Simulation summary

ordered CuAl0.5Ga0.5O2 (space group Imm2), ε_biax = -0.5% in the (001) plane / r2SCAN / calculated band gap Eg: 1.85 eV [measured: unstrained CuAl0.5Ga0.5O2 (alloy, R-3m): band gap 2.84 eV (optical absorption)]
SnSeTe (space group P6_3mc), external pressure of 1.5 GPa / LDA / calculated band gap Eg: 0.00 eV